crystal & space group & system & functional & remark & result & observed \\
\hline
MoSiC₂ & #156 & Fe_Mo center (site 2 of 2), 1-in-8 replacement & r²SCAN & - & density of states within about 0.4 eV of the Fermi energy 0.367 states/eV per atom & - \\
ordered Ba₀.₅Sr₀.₅Pb₃ & #225 & - & PET-OMAD-S (machine-learned potential) & doubtful: the cell and its end members may not have kept one structure & excess enthalpy over a mechanical mixture of Pm-3m SrPb₃ and Pm-3m BaPb₃ 2.260 meV per atom & - \\
BiAsSeTe₂ & - & 2D sheet & r²SCAN & - & ΔEf -0.12 eV per atom & - \\
ordered Mg₀.₅Cd₀.₅Sc₂Al & #166 & Al_Cd (q = 0) center, calculated in a cell of 32 atoms & LDA & - & avg. 1NN radial relaxation around the defect (+ outward, − inward) -0.034 Å; largest atomic shift in the host crystal 0.035 Å & - \\
NbC (niobium(IV) carbide) & #194 & (10-10) facet, thickness t = 5.4 Å & PBE & - & density of states within about 0.2 eV of the Fermi energy 0.444 states/eV per atom & - \\
NiSe (nickel(II) selenide) & #129 & 2D sheet, 3 monolayers & LDA & - & work function φ 5.07 eV & - \\
ordered AlP₀.₅As₀.₅ & #8 & - & PBE & - & average volume per atom 22.2 A^3/atom & - \\
chalcopyrite copper gallium telluride & - & (110) facet, thickness t = 6.5 Å & PBE & - & E_vac − E_CBM 4.41 eV & - \\
ordered Hg₀.₈Zn₀.₂Te & #119 & (100) facet, thickness t = 9.3 Å & Stillinger-Weber (force field) & - & γ_surf 0.47 J/m^2 & - \\
hafnium tantalum carbide HfTaC₂ & #166 & V_Ta (q = 0) center, 28 atoms per supercell, pure elements as reference & PET-MAD-S 1.6 (machine-learned potential) & - & defect formation energy 5.96 eV & - \\
TeSe & #5 & (100) facet, thickness t = 22.3 Å & MS2 & - & E_vac − E_CBM 4.81 eV & - \\
alpha-cristobalite GeO2 & P41212 & (001) surface, 5.4 Å film & HSE06@PBE & - & calculated minimum direct band gap 3.812 eV & bulk GeO2 (rutile, P42/mnm): optical gap 5.35 eV (direct-allowed transition) \\
SnGe₂S₃ & #156 & (11-20) facet, thickness t = 7.7 Å & LAK & - & calculated minimum direct band gap 1.266 eV & - \\
YSc2AlN4 & I-4m2 & - & r²SCAN & doubtful: it includes the strain energy of another functional's geometry & ΔEf -1.74 eV per atom & - \\
vanadium molybdenum telluride VMo₃Te₈ & #6 & - & r²SCAN+D3(BJ) & - & density of states within about 0.4 eV of the Fermi energy 0.357 states/eV per atom & - \\
corundum-type indium sesquioxide & - & (0001) facet, thickness t = 9.7 Å & MACE-MPA-0 (machine-learned potential) & - & γ_surf 1.13 J/m^2 & - \\
NbWSSe₃ & #25 & Ta_Nb center (next to 4 S and 2 Se), 1-in-4 replacement & GFN1-xTB (tight binding) & doubtful: the cells may differ in a second way, such as a distortion that only some of them made, so their differences needn't come from the stated change & density of states within about 0.4 eV of the Fermi energy 0.515 states/eV per atom & - \\
GaAs (gallium(III) arsenide) & - & V_Ga (q = 0) center, supercell size: 32 atoms, chemical potential limit: As-rich & r²SCAN & doubtful: it includes the strain energy of another functional's geometry & defect formation energy 3.11 eV & - \\
AgBiPI & #160 & (11-20) facet, thickness t = 6.1 Å & PBEsol & - & mean NN distance 2.619 Å; geometric slab thickness excluding atomic radii 4.933 Å; shortest interatomic distance d_min 2.292 Å & - \\
NbSe₂Br₂ & #2 & 2D sheet, 2 monolayers & PBEsol & - & calculated energy gap 0.93 eV & - \\
MoVSeTe3 & P3m1 & neutral Mo-on-Te antisite (site 3 of 3), 24-atom cell & rev-vdW-DF2 & - & avg. 1NN radial relaxation around the defect (+ outward, − inward) -0.175 Å; largest atomic shift in the host crystal 0.179 Å & - \\
TiSi & Cmmm & neutral Si vacancy, 32-atom cell, Ti-rich & r²SCAN & - & defect formation energy 0.88 eV & - \\
Cd₃S₂Se & #156 & (11-20) facet, thickness t = 6.4 Å & PBEsol & doubtful: it includes the strain energy of another functional's geometry & γ_surf 0.49 J/m^2 & - \\
β-silicon nitride & - & - & PBEsol & - & average volume per atom 10.6 A^3/atom & volume 10.40 Å³/atom (295 K, diffraction) \\
cobalt nickel silicide Co₂NiSi₆ & #164 & - & PBE & - & density of states within about 0.2 eV of the Fermi energy 0.228 states/eV per atom & - \\
C54 titanium disilicide & - & - & PET-OMat-S (machine-learned potential) & - & average volume per atom 14.1 A^3/atom & volume 14.14 Å³/atom (diffraction) \\
hafnium titanium tantalum silicide HfTi₂TaSi₈ & #6 & Pb_Ti center (site 2 of 2), 1-in-4 replacement & PBEsol & - & ΔE_sub 5.75 eV & - \\
Zr₃Se₂S₄ & #2 & 2D sheet, 1-layer-thick film & LDA & - & E_vac − E_CBM 5.48 eV & - \\
ordered GaSe₀.₆₂₅S₀.₃₇₅ & #8 & 2D sheet, 2 monolayers & revPBE+D3 & doubtful & E_vac − E_VBM 5.42 eV & - \\
ordered Mo₀.₅W₀.₅S₂ & #12 & - & PBE+D3(BJ) & - & lattice parameter a 24.83 Å; b-axis length 3.153 Å; c-axis lattice parameter 5.461 Å; mass density 6.498 g cm⁻³; mean NN distance 2.402 Å; conventional unit cell angle β 102.7 deg & - \\
lead tin sulfide PbSnS₂ & #11 & - & HSE06 & doubtful: the cells may differ in a second way, such as a distortion that only some of them made, so their differences needn't come from the stated change & calculated energy gap 1.14 eV & PbSnS2 (Pnma): optical gap 1.05 eV \\
ordered Si₀.₅Ge₀.₂₅Sn₀.₂₅ & #156 & Bi_Sn center (site 2 of 2), 1-in-8 replacement & optB88-vdW & - & ΔE_sub 0.94 eV & - \\